AlIn$_{2}$P$_{2}$As (I-4m2) was studied in r2SCAN, where its elastic modulus C$_{33}$ equals 101.5 GPa, its elastic modulus C$_{44}$ equals 47.03 GPa, its Poisson's ratio from the Hill-averaged bulk and shear moduli equals 0.283, its empirical Vickers hardness estimate equals 5.531 GPa, its isotropic aggregate V$_{P}$ equals 5.232 km s⁻¹ and its transverse acoustic velocity v$_{T}$ in polycrystalline form equals 2.879 km s⁻¹.
MnCdO$_{2}$ (P3m1) was studied in PBEsol, where its crystallographic density D$_{x}$ equals 5.685 g/cm^3, its mean nearest-neighbour distance equals 2.079 Å, its lattice constant a equals 3.494 Å, its length of lattice vector c equals 16.52 Å and its ⟨d⟩ from the Mn site to its 4 NNs equals 2.052 Å.
CsLiZnF4 (P4/mmm) was studied in HSE06, where its calculated band gap equals 6.21 eV.
TiZrBa$_{2}$O$_{6}$ (P4/mmm) (-4.5% biaxial strain in the (001) plane) was studied in PET-OMat-S (machine-learned potential), where its average volume per atom equals 13.4 Å³ per atom.
Zn$_{2}$CdMgO$_{4}$ (P3m1) (+2.25% biaxial strain in the (11-20) plane) was studied in PBE, where its strain energy equals 6.573 meV/atom and its average in-plane stress (tensile positive) equals 3.928 GPa.
Co$_{2}$MnWP$_{2}$ (Pmn2$_{1}$) (+3% biaxial strain in the (100) plane) was studied in MACE-MPA-0 (machine-learned potential), where its average volume per atom equals 11.9 Å³ per atom.
Within PBEsol, ScLaO$_{3}$ (P3m1) (at 4 GPa) is found to have a m$_{e}$* of 1.03 m0.
As measured, SnO2 (P42/mnm) has a volume of 11.92 Å³/atom (diffraction). Within rigid-ion Morse (force field), SnO$_{2}$ (C2/c) is found to have an average volume per atom of 16.8 Å³ per atom.
AlCsSiO$_{4}$ (P6$_{3}$) was studied in PBEsol (remark: doubtful), where its hole effective mass m$_{h}$* harmonically averaged over directions equals 1.799 m0.
Within PBE, ordered Ge$_{0.5}$Sn$_{0.5}$N (R-3m) is found to have an elastic modulus C$_{44}$ of 54.05 GPa, a Poisson's ratio from the Hill-averaged bulk and shear moduli of 0.292, an isotropic aggregate V$_{P}$ of 5.794 km s⁻¹, a transverse acoustic velocity v$_{T}$ in polycrystalline form of 3.140 km s⁻¹ and a Debye temperature Θ$_{D}$ from the average sound velocity of 440.6 K.
As measured, unstrained BiSI (Pnma) has a volume of 29.62 Å³/atom (diffraction). Within PET-OMAD-S+D3(BJ) (machine-learned potential), demicheleite-(I) (BiSI) (-4.5% uniaxial strain along [100]) (remark: doubtful: it relaxed to a cell whose proportions differ from the given one's by over 8%) is found to have an average volume per atom of 26.6 Å³ per atom.
When HfSrO3 (Pm-3m) is measured, a = 4.08 Å (E2_1 (perovskite type)). When HfSrO3 (perovskite) is measured, the density is 7.74 g/cm³ (from unit-cell volume). cubic perovskite HfSrO$_{3}$ was studied in PBEsol, where its lattice constant a equals 4.093 Å, its crystallographic density D$_{x}$ equals 7.607 g/cm^3 and its mean nearest-neighbour distance equals 2.216 Å.
CuAlO2 (P3m1) was studied in PBE+D3(BJ) (remark: doubtful: it includes the strain energy of another functional's geometry), where its heat of formation equals -1.58 eV/atom.
Within LDA, CoMnNbSc (P4mm) is found to have a mean Fermi velocity ⟨v$_{F}$⟩ of 2.874 10⁵ m/s.
As measured, Sn (Fd-3m) has a volume of 34.19 Å³/atom (diffraction). alpha-Sn (Fd-3m) was studied in LDA, where its average volume per atom equals 33.9 Å³ per atom.
As measured, unstrained SiO2 (P3221) has a volume of 12.58 Å³/atom (298 K, diffraction). Within PET-OMat-S (machine-learned potential), α-quartz SiO$_{2}$ (+1% biaxial strain in the (11-20) plane) is found to have an average volume per atom of 13.5 Å³ per atom.
NbYO$_{4}$ (P2/c) (-2% biaxial strain in the (010) plane) was studied in PBEsol, where its longest center-to-vertex distance in the Y coordination polyhedron equals 2.447 Å and its out-of-plane strain normal to (010) equals 1.941 %.
Within PBE, Fe3Pt2Ni3 (Pmmm) is found to have an average volume per atom of 12.6 Å³ per atom.
Experimentally, GeO2 (P42/mnm) has a shear modulus of 150.8 GPa (rutile structure, 298 K, isotropic average), a Young's modulus of 378 GPa (tetragonal), a C11 of 337.2 GPa (rutile structure, 298 K), a C12 of 188.2 GPa (single crystal, ultrasonics) and a C13 of 187.4 GPa (single crystal, ultrasonics). Within r2SCAN, tetragonal GeO$_{2}$ is found to have a Voigt–Reuss–Hill shear modulus of 148.6 GPa, a Hill Young's modulus E$_{H}$ of 372.5 GPa, an elastic modulus C$_{11}$ of 328.0 GPa, an elastic modulus C$_{12}$ of 185.5 GPa and an elastic modulus C$_{13}$ of 179.2 GPa.
As measured, HfGeO4 (I41/a) has a volume of 10.34 Å³/atom (diffraction). Within PBE, HfGeO4 (Cmmm) is found to have an average volume per atom of 11.4 Å³ per atom.
Ru$_{2}$Co (P-3m1) (on the lattice of CoAl2) was studied in PBE, where its D(E) averaged from about 0.2 eV below to about 0.2 eV above E$_{F}$ equals 1.525 states/eV per atom, its mean Fermi velocity ⟨v$_{F}$⟩ equals 3.467 10⁵ m/s, its spin polarisation in the vicinity of the Fermi level equals -15.28 % and its maximum local spin moment equals 1.535 Bohr magnetons.
TaK$_{2}$SbO$_{6}$ (P4/mmm) (+2% uniaxial strain along [110]) was studied in rSCAN, where its calculated smallest direct gap equals 1.810 eV.
Within MACE-MPA-0 (machine-learned potential), InPt$_{5}$As (P4/mmm) is found to have an average volume per atom of 16.7 Å³ per atom.
Within PBEsol, Nb$_{3}$HfO$_{8}$ (R-3m) is found to have a crystallographic density D$_{x}$ of 7.941 g/cm^3, a mean nearest-neighbour distance of 2.117 Å, a lattice constant a of 3.584 Å, a length of lattice vector c of 32.99 Å and a ⟨d⟩ from the Nb site to its 8 NNs of 2.144 Å.
MnZnAs (P4/nmm) was studied in BLYP, where its net magnetization equals 0.00 μB/atom.
Within PBEsol, HfSiO4 (Fmmm) (+2.4% biaxial strain in the (100) plane, other dimensions held) is found to have an average in-plane stress (tensile positive) of 4.705 GPa.
Within PBE, a two-dimensional (2D) nanosheet of ordered TiS$_{0.25}$Se$_{1.75}$ is found to have an E$_{vac}$ − E$_{F}$ of 5.37 eV.
zinc-blende Si$_{0.5}$Ge$_{0.5}$ (F-43m) (+1.5% biaxial strain in the (001) plane, other dimensions held) was studied in PBEsol, where its strain energy equals 5.296 meV/atom and its average in-plane stress (tensile positive) equals 2.672 GPa.
Hg6STe5 (Cm) was studied in PET-OMat-S (machine-learned potential), where its heat of formation equals -0.14 eV/atom.
In the lab, unstrained GaAs (F-43m) shows a Poisson's ratio of 0.24, a longitudinal speed of sound of 5.24 km/s and a transverse speed of sound of 3.35 km/s (single crystal, 300 K, piezoelectrically active shear mode). In the lab, unstrained GaAs (zinc blende, F-43m) shows a Debye temperature of 348 K (from elastic constants). GaAs (F-43m) (on the lattice of GaP) was studied in PBE, where its Poisson's ratio from the Hill-averaged bulk and shear moduli equals 0.318, its isotropic aggregate V$_{P}$ equals 5.376 km s⁻¹, its transverse acoustic velocity v$_{T}$ in polycrystalline form equals 2.778 km s⁻¹ and its Debye temperature Θ$_{D}$ from the average sound velocity equals 336.5 K.
AlHf$_{4}$C$_{3}$ (P6$_{3}$/mmc) was studied in PET-OMAD-S (machine-learned potential), where its average volume per atom equals 14.3 Å³ per atom.
GeSb$_{2}$Se$_{4}$ (I-4m2) was studied in PET-OMat-S (machine-learned potential), where its average volume per atom equals 26.8 Å³ per atom.